DFT results

Crystal; Space group; System; Method; Theoretical lowest direct bandgap [eV]; measured
cesium lithium sulfate; Pnma; -; vdW-DF-cx; 5.49; -
defect chalcopyrite HgIn2Te4; -; -; PBE0; 1.90; band gap 0.86 eV
cesium silver bismuth bromide; Fm-3m; -; r2SCAN+D3; 2.70; Cs2AgBiBr6 (Fm-3m): smallest direct gap 2.5 eV (film, optical absorption)
Ag7AsS6; P213; -; B3LYP; 1.83; -
cubic double perovskite barium zinc tungstate; -; r²SCAN-relaxed geometry; PBE0; 5.33; -
rock salt strontium selenide; -; r2SCAN+rVV10 optimized structure; DD-RSH-CAM with spin-orbit coupling; 4.25; smallest direct gap 4.47 eV (single crystal, optical spectra)
hydrogen trititanate; C2/m; -; r2SCAN+D3; 3.59; Ti3O5(OH)2 (layered trititanate, C2/m): band gap 3.65 eV (nanostructure, UV-vis diffuse reflectance)
zinc bromide; I41/acd; -; optB86b-vdW; 2.98; -
GeP4Rb4S12; C2/c; r2SCAN+rVV10 optimized structure; G0W0@r2SCAN, plus r2SCAN's shift by spin-orbit coupling; 4.03; -
rhombohedral bismuth ferrite; R3c; -; RPBE; 1.23; -
WCl6; R-3; -; MS2; 2.03; -
lithium tetraborate; I41cd; -; B3LYP; 7.69; optical gap 7.3 eV (absorption edge)